Computed values

Crystal, Symmetry, System, Functional, Result, experiment
MgAl2, Fd-3m, -, GGA-PBEsol, lattice constant a 7.629 angstrom; calculated density 2.341 g/cm³; mean distance to the closest neighbouring atom 2.853 angstrom; minimum first-shell coordination distance d_min of Mg 3.163 angstrom; longest Mg bond length in the first coordination shell 3.304 angstrom, -
ZrNiAl, "P6̄2m, no. 189", -1% biaxial strain in the (11-20) plane, GGA-PBE, lattice constant a 6.846 angstrom; c-axis lattice parameter 3.494 angstrom; calculated density 6.157 g/cm³; mean distance to the closest neighbouring atom 2.570 angstrom; minimum first-shell coordination distance d_min of Al 2.440 angstrom; longest Al bond length in the first coordination shell 3.024 angstrom, unstrained ZrNiAl (P-62m): a = 6.915 Å (X-ray diffraction)